First-principles data

* NaLi3PtO4 (P1), ordered, space group Cm, 54% unlike pairs: GGA-PBEsol volume per atom 10.7 A^3/atom
* CoPt7 (I4/mmm): PBEsol+DMFT largest long-lived d-shell local moment in the paramagnetic state 1.789 Bohr magnetons, largest unscreened (instantaneous) d-shell local moment 2.003 Bohr magnetons, quasiparticle mass enhancement 2.425
* VCrCo6 (P-6m2): PET-OMat-S (machine-learned potential) K0 186 GPa
* Ti4Fe5Ga (P4/mmm): GGA-PBEsol enthalpy of formation -0.45 eV atom⁻¹
* MgCd3STe3 (P3m1): PET-OMat-S (machine-learned potential) enthalpy of formation -0.62 eV atom⁻¹
* Mn4FePtNi4 (P4mm), biaxial ε∥ = +1.6%, (001) plane: HISS electronic DOS in a window of about ±0.2 eV centered on the Fermi energy 0.192 states/eV per atom, near-EF spin polarization 22.92 %, largest atomic spin magnetic moment 4.197 Bohr magnetons, strain energy Es 2.341 meV/atom, average of the two in-plane principal stresses (tension taken as positive) 1.686 GPa
* Zn2Hg2SSe3 (R3m), using the Cd2Hg2SSe3 cell parameters: WC computed band gap 0.00 eV
* Hf6MoCu (Pmmm): MACE-MPA-0 (machine-learned potential) volume per atom 20.0 A^3/atom
* Cu2CdGeTe4 (I-42m), -1.2% biaxial strain in the (001) plane: HSE computed band gap 0.75 eV
* NbMo3 (Immm): MACE-MPA-0 (machine-learned potential) volume per atom 16.3 A^3/atom
* HfPdSb (P-62m), +1% biaxial strain in the (0001) plane: r²SCAN volume per atom 19.6 A^3/atom
* ZrMoSi2C4 (P3m1), ordered, space group P3m1, 20% unlike pairs: mBEEF (remark: doubtful: the average over energy may be far from the value at the Fermi level itself, and can even change the other way) electronic DOS in a window of about ±0.4 eV centered on the Fermi energy 0.314 states/eV per atom
* Ge (P4_32_12): HSE computed Eg (direct) 1.022 eV, optical transition energy (median) 2.959 eV
* Heusler FeCo2In: BEEF-vdW enthalpy of formation 0.07 eV atom⁻¹
* InSb: PET-MAD-S 1.6 (machine-learned potential) enthalpy of formation -0.24 eV atom⁻¹; vs measured: formation enthalpy -30.7 kJ/mol (ZnS type, 298 K)
* C6Cl2N4S2 (P2_1/c), at a pressure of 2 GPa: HSE06+D3 a-axis lattice constant 3.691 angstrom, b-axis length 7.295 angstrom, c-axis length 15.21 angstrom, crystal density 2.193 g/cm3, mean NN distance 1.434 angstrom, minimum distance from S to its nearest neighbors 1.578 angstrom; vs measured: C6Cl2N4S2 (P21/c): a = 3.842, b = 7.434 Å (single crystal, 293 K, single-crystal X-ray diffraction, on the paper's own axes)